Simulation summary

| compound | symmetry | lab value | functional | volume [Å³ per atom] |
|---|---|---|---|---|
| Sc3FeSn3 | C2/m | - | r2SCAN | 22.0 |
| Sr2Rh2Si | C2/c | - | r2SCAN | 22.6 |
| C6H6CdN10O2S | P-1 | volume 12.39 Å³/atom (293 K, diffraction) | r2SCAN+rVV10 | 11.9 |
| Cs2CuICl6 | I4/mmm | - | r2SCAN+rVV10 | 30.9 |
| Sr2Ni3PtSb4 | P-4m2 | - | r2SCAN | 21.3 |
| SrAg2Se2 | R-3m | - | r2SCAN | 24.1 |
| Ti2VS6 | P-1 | - | r2SCAN+rVV10 | 18.8 |
| parafransoletite (Ca3Be2(HPO4)2(PO4)2·4H2O) | - | volume 9.86 Å³/atom (diffraction) | r2SCAN | 9.8 |